DFT results

When Si4Se5S (space group C2/m) is calculated with DFT-HSE06, the density of states within about 0.2 eV of the Fermi level is 0.200 states/eV per atom.

We ran HISS on AuAlSnSe4 (space group I-4) and found that its bulk modulus is 36 GPa.

When N (space group P-1) (at 3 GPa) is calculated with r2SCAN+D3(BJ), the calculated smallest direct gap is 7.023 eV. In the lab, N2 (Pa-3) shows an optical gap of 8.5 eV (film, 6 K, VUV absorption).

When Bi₂MnSr (space group I-4m2, no. 119) (at 1.5 GPa) is calculated with DFT-r2SCAN, the magnetic moment is 0.00 μB/atom.

When As₄Ga₇P₃ (space group R3m, no. 160) is calculated with BLYP, the electron effective mass is 0.06 m_e.

When BaCdSeTe (space group R3m, no. 160) is calculated with DFT-HSE06, the density is 5.879 g/cm³, the mean distance to the nearest neighbour is 3.068 Å, the lattice constant a is 4.545 Å, the lattice constant c is 21.61 Å and the mean distance from the Cd site to its 6 nearest neighbours is 3.037 Å.

When KNbO₆Sc₂ (space group R3, no. 146) is calculated with DFT-HSE06, the calculated band gap is 5.05 eV.

When GeLi₂RaSe₄ (space group I-42m, no. 121) (-1.6% uniaxial strain parallel to [100]) is calculated with SOGGA, the electron effective mass is 0.38 m_e.

When Ca3SbBrCl2 (space group P4/mmm) is calculated with PET-MAD-S 1.6+D3(BJ) (machine-learned potential), the bulk modulus is 34 GPa.

We ran DFT-PBEsol on barium aluminate (space group P6₃22, no. 182) ((0001) biaxial strain, ε = +2.4%) (remark: doubtful) and found that its hole mass (harmonic mean over directions) is 2.675 m_e.

When In4NAs3 (space group Pmm2) is calculated with DFT-r2SCAN, the density is 5.876 g/cm³, the mean distance to the nearest neighbour is 2.413 Å, the lattice constant a is 4.114 Å, the lattice constant b is 8.327 Å, the lattice constant c is 5.758 Å and the mean distance from the As site to its 4 nearest neighbours is 2.623 Å.

When vacancy-ordered double perovskite rubidium hexachloroplatinate (+1% (001) biaxial strain, out-of-plane dimension fixed) is calculated with DFT-PBEsol, the energy relative to the unstrained cell is 0.498 meV/atom and the mean in-plane stress, positive in tension is 0.288 GPa.

We ran SevenNet-0 (machine-learned potential) on GaN₂Sc (space group R-3m, no. 166) (in the InGaN₂ lattice) (remark: without LO-TO splitting) and found that its highest zone-center phonon is 570 cm-1.

We ran DFT (LDA) on La2NiCuSi4 (space group Amm2) and found that its calculated band gap is 0.00 eV.

When BaO₆RhSc (space group P312, no. 149) is calculated with PBEsol+DMFT, the largest lasting moment of a d shell in the paramagnet is 0.624 μB and the largest instantaneous moment of a d shell is 1.665 μB.

We ran GW (G0W0@PBEsol) on Na₂NiO₃ (space group C2/m, no. 12) (in the Na₂PdO₃ lattice) and found that its calculated smallest direct gap is 1.540 eV.

We ran DFT-PBEsol on W5Mo (space group C2/m) (+3.6% biaxial strain in the (100) plane) and found that its density of states within about 0.2 eV of the Fermi level is 0.527 states/eV per atom, its energy relative to the unstrained cell is 68.79 meV/atom and its mean in-plane stress, positive in tension is 18.79 GPa.

We ran BLYP+SOC on L12 Ni₃Pt (FM state) and found that its density of states within about 0.4 eV of the Fermi level is 1.555 states/eV per atom, its largest spin moment on one atom is 0.574 μB and its largest orbital moment on one atom, in size is 0.087 μB.

We ran DFT-HSE06 on Bi₂Cs₂Pt (space group Cmcm, no. 63) and found that its formation energy is -0.48 eV/atom.

When Cd₂MgS₆Zn₃ (space group P3m1, no. 156) (P3m1 site ordering, fraction of unlike pairs = 14%) is calculated with DFT-HSE06, the calculated band gap is 2.61 eV.

We ran PET-MAD-S 1.6 (machine-learned potential) on AsGa₂P₂Sb (space group Pmm2, no. 25) and found that its volume is 24.3 Å³/atom.

When Ge₂Ir₂U (space group I4/mmm, no. 139) ((001) biaxial strain, ε = +2%) is calculated with DFT-HSE06 (remark: not the ground state), the density of states within about 0.2 eV of the Fermi level is 0.352 states/eV per atom, the spin polarisation near the Fermi level is 31.16 % and the largest spin moment on one atom is 2.731 μB.

When monoclinic HNaO is calculated with DFT-PBEsol, the shear modulus (Hill average) is 16.56 GPa, the Young's modulus (Hill average) is 41.79 GPa, the longitudinal speed of sound in a polycrystal is 4.912 km/s and the elastic Debye temperature is 423.0 K.

When WNb2S4Se2 (space group P3m1) is calculated with rev-vdW-DF2, the density of states within about 0.2 eV of the Fermi level is 0.676 states/eV per atom.